DFT results

## ordered Hf₀.₇₅Zr₀.₂₅Mo₂ [R3m], biaxially strained by +0.8% in the (0001) plane
PET-OMAD-S (machine-learned potential) results
energy relative to the unstrained cell: 1.494 meV/atom
mean in-plane stress, positive in tension: 1.677 GPa

## TaS₂, freestanding sheet, biaxial strain ε∥ = +1%
PBE results
lowest optical phonon at the zone centre (negative if imaginary): 208.1 cm⁻¹

## ordered Mg₀.₂₅Cd₀.₅Zn₀.₂₅Te [Pmmm], at p = 3 GPa
r²SCAN results
density of states within about 0.2 eV of the Fermi level: 0.266 states/eV per atom

## B2 VFe
r²SCAN results
remark: doubtful
volume: 12.6 Å³/atom
lab value: volume 12.32 Å³/atom (diffraction)